Computed values

Calculations on W incorporated on the Mg sublattice (W_Mg) (3-fold site) in low-pressure magnesium boron nitride (1 in 24) with r2SCAN meta-GGA yield a substitution energy of 4.89 eV. With WC, we obtain for NaLa2TlSe2S2 (No. 10) a θD from the mean sound velocity of 223.6 K. With HSE06 hybrid DFT, we obtain for Pb incorporated on the Au sublattice (Pb_Au) (site 4 of 4) in Ba2Au5As3 (No. 21) (1 in 15) a DOS near EF (about ±0.4 eV) of 0.304 states/eV per atom. With r2SCAN meta-GGA, we obtain for neutral Pd on the Al site (Pd_Al) in Mg5PdAl (No. 123) (56-atom cell, from the pure elements) (remark: doubtful) a defect formation enthalpy ΔHf of -1.27 eV. With DFT (PBEsol), we obtain for CsUAgSe3 (No. 63) a V/N of 29.1 Å3/atom. Experimentally, CsUAgSe3 (Cmcm) has a volume of 29.85 Å³/atom (153 K, diffraction). Calculations on Zr3Fe2Rh (No. 123) with vdW-DF-cx yield a DOS near EF (about ±0.2 eV) of 0.639 states/eV per atom, a spin polarisation near the Fermi level of 44.58 % and a largest local spin magnetic moment μ_spin of 0.834 μB. Calculations on Li2NbVS4 (Amm2) with r2SCAN meta-GGA yield a V/N of 15.1 Å3/atom. Calculations on the neutral Zn self-interstitial (Zn_i) in Cd3ZnSe2Te2 (No. 38) (32-atom cell) with HSE06 hybrid DFT yield a maximum host-atom displacement of 0.365 Å.